Simulation summary

Pb₁₅Zr₁₆TeO₄₈ (space group Cm)
functional: HSE
calculated band gap: 2.32 eV

SrPbHfGeO₆ (space group F4̄3m)
functional: r²SCAN
volume: 12.4 Å³/atom

V₂Sb (space group I4/mmm)
functional: r²SCAN
density: 6.41 g/cm³
cohesive energy: 4.03 eV/atom
states at Fermi level: 0.591 per eV per atom

Y₂S₃ (space group Fddd)
functional: r2SCAN+rVV10
volume: 25.7 Å³/atom
lab value: Y2S3 (P21/m): volume 23.57 Å³/atom (293 K, diffraction)

RuB₁₄₄O₂₃ (space group P3m1)
functional: r²SCAN
density: 2.73 g/cm³
energy above competing phases: 26 meV/atom
cohesive energy: 6.40 eV/atom

Na₃Zr₆N₈ (space group P3̄m1)
functional: r²SCAN
magnetic moment: 0.00 μB/atom

Pr5As2O10Cl (space group C2/m)
functional: r²SCAN
shear modulus: 39 GPa
Young's modulus: 103 GPa

TlAgO₂ (space group R3̄m)
functional: r²SCAN
formation energy: -0.55 eV/atom

LuYCu₂O₄ (space group R3̄m)
functional: optB86b-vdW
volume: 15.0 Å³/atom

CsRh48Te8 (space group P4mm)
functional: r2SCAN+rVV10
elongation of the equilibrium shape: 1
flatness of the equilibrium shape: 6.42
share of the equilibrium shape on its main form of face: 77 %
mean surface energy of the equilibrium shape: 0.68 J/m²
formation energy of a 5 nm particle: 0.071 eV per atom
sphericity of the equilibrium shape: 0.55

LiAlTe₂ (space group R3)
functional: r2SCAN+rVV10
density: 3.41 g/cm³
energy above competing phases: 137 meV/atom
cohesive energy: 3.28 eV/atom

MnCo₆Ir₂ (space group P3̄1m)
functional: r²SCAN
bulk modulus: 211 GPa